Computed values

crystal & space group & system & functional & remark & atomic volume [Å3/atom] & experiment \\
\hline
BaTi2GaO6 & Cm & - & r²SCAN & - & 11.6 & - \\
SrZrIrAl & #216 & - & WC & - & 19.1 & - \\
Ti2InSi & P4/mmm & - & r²SCAN & - & 16.6 & - \\
ScZr$_{2}$Rh$_{4}$Zn & #166 & +3% isotropic strain within the (11$\bar{2}$0) plane & GGA-PBEsol & - & 16.4 & - \\
MnRu2In3 & P4/mmm & - & r²SCAN & - & 16.9 & - \\
CaSr2RhO5 & Immm & - & r²SCAN & - & 14.3 & - \\
Cu$_{2}$HgGeSe$_{2}$Te$_{2}$ & #38 & - & GGA-PBEsol & - & 25.4 & - \\
Pd$_{2}$InTe & #187 & - & MACE-MPA-0 (machine-learned potential) & - & 21.4 & - \\
Fe$_{2}$Co$_{2}$Pd$_{5}$Au$_{3}$ & #8 & - & EAM (force field) & - & 14.2 & - \\
Ti3SbO2 & P-3m1 & - & HSE & - & 12.6 & - \\
LiGe2 & R-3m & +2% uniaxial strain along [0001] & PET-MAD-S 1.6 (machine-learned potential) & - & 20.4 & - \\
TiZr$_{3}$SiGe & #187 & - & MACE-MPA-0 (machine-learned potential) & - & 18.2 & - \\
C$_{16}$H$_{24}$F$_{4}$CuN$_{2}$ & #5 & - & rVV10 & - & 8.7 & - \\
CoIrAl & #216 & - & PET-OMat-S (machine-learned potential) & - & 16.0 & - \\
Sc$_{3}$Pd$_{2}$Hg & #123 & - & HSE & - & 19.2 & - \\
BaSrNi$_{6}$ & #166 & under 2 GPa & r²SCAN & - & 18.1 & - \\
C$_{18}$H$_{15}$BrF$_{3}$NO & #1 & - & DFT-LDA & - & 9.5 & volume 10.73 Å³/atom (233 K, diffraction) \\
YGe$_{3}$ & #139 & - & MACE-MPA-0 (machine-learned potential) & - & 20.5 & - \\
LaNi$_{2}$In & #51 & - & GGA-PBEsol & - & 18.7 & - \\
Ge3Si2C & Cm & -2% biaxial strain in the (001) plane & r²SCAN & - & 17.1 & - \\
RuCu$_{3}$Al$_{6}$ & #156 & - & SevenNet-0 (machine-learned potential) & - & 15.2 & - \\
KZn4P3 & R-3m & - & MACE-MPA-0 (machine-learned potential) & - & 20.6 & volume 20.19 Å³/atom (200 K, diffraction) \\
MgRh4Al3 & Cmmm & +1.5% biaxial strain in the (001) plane & GGA-PBEsol & - & 13.7 & - \\
ErCr2Ga2 & I4/mmm & - & MACE-MPA-0 (machine-learned potential) & - & 17.6 & - \\
Sn3SiO & Cmcm & - & MACE-MPA-0 (machine-learned potential) & doubtful: it relaxed to a cell whose proportions differ from the given one's by over 8% & 20.5 & - \\
As$_{10}$Te$_{3}$ & #166 & - & rev-vdW-DF2 & - & 24.0 & - \\
NaAg$_{2}$AlF$_{6}$ & #225 & under 6 GPa & PET-OMat-S (machine-learned potential) & - & 12.1 & - \\
CuInSnTeSe$_{3}$ & #1 & [010] axis strained uniaxially by +2.4% & r²SCAN & - & 28.6 & - \\
FeAu2In & Pmmm & +1.5% uniaxial strain along [100] & HSE & - & 17.6 & - \\
La2DyAg & I4/mmm, #139 & - & GGA-PBEsol & - & 29.1 & - \\
Co$_{7}$NiGe$_{4}$ & #12 & - & GGA-PBEsol & - & 11.1 & - \\
europium diselenide & #139 & - & MACE-MPA-0 (machine-learned potential) & - & 25.5 & - \\